DFT results

PBEsol, at 300 K with vibrations gives Y₄H₅ (P4̄2m, No. 111) a volume at 300 K with vibrations by PBEsol of 15.45 Å³ per atom.

PBEsol, at 300 K with vibrations gives Zr₅Sn₃B (P6₃/mcm, No. 193) a volume at 300 K with vibrations by PBEsol of 20.04 Å³ per atom.

PBEsol, at 300 K with vibrations predicts that GaSn₈Ge (P1, No. 1) has a volume at 300 K with vibrations by PBEsol of 32.33 Å³ per atom.

As measured, PrB2C2 (P4/mbm) has a volume of 11.07 Å³/atom (diffraction). PBEsol, at 300 K with vibrations predicts that PrB₂C₂ (P4/mbm, No. 127) has a volume at 300 K with vibrations by PBEsol of 11.18 Å³ per atom.

PBEsol, at 300 K with vibrations gives LaTh (Fd3̄m, No. 227) a volume at 300 K with vibrations by PBEsol of 31.82 Å³ per atom.

PBEsol, at 300 K with vibrations predicts that Zr₃Tc₃Si₂B (P6̄2m, No. 189) has a volume at 300 K with vibrations by PBEsol of 15.02 Å³ per atom.

Measurements on Ni2Ga3 (P-3m1) find a volume of 13.89 Å³/atom (diffraction). PBEsol, at 300 K with vibrations gives Ni2Ga3 (P-3m1) a volume at 300 K with vibrations by PBEsol of 13.68 Å³ per atom.

PBEsol, at 300 K with vibrations gives BaAu₄Sn₁₂ (Im3̄, No. 204) a volume at 300 K with vibrations by PBEsol of 26.28 Å³ per atom.

PBEsol, at 300 K with vibrations predicts that ordered Ba₀.₈₇₅Sr₀.₁₂₅ (Im3̄m, No. 229) has a volume at 300 K with vibrations by PBEsol of 58.17 Å³ per atom.

PBEsol, at 300 K with vibrations predicts that Lu₅NiPb₃ (P6₃/mcm, No. 193) has a volume at 300 K with vibrations by PBEsol of 24.63 Å³ per atom.

PBEsol, at 300 K with vibrations predicts that CaPr2Cu4P4 (P-3m1) has a volume at 300 K with vibrations by PBEsol of 18.24 Å³ per atom.

As measured, Be4B (P4/nmm) has a volume of 8.00 Å³/atom (diffraction). PBEsol, at 300 K with vibrations predicts that tetraberyllium boride (Be₄B) (P4/nmm, No. 129) has a volume at 300 K with vibrations by PBEsol of 7.94 Å³ per atom.